disodium rhodizonate (NaC3O3): theory against experiment

Volume. Calculations give 11.4 Å³/atom with r2SCAN meta-GGA. In the lab it is 11.64 Å³/atom (298 K, diffraction).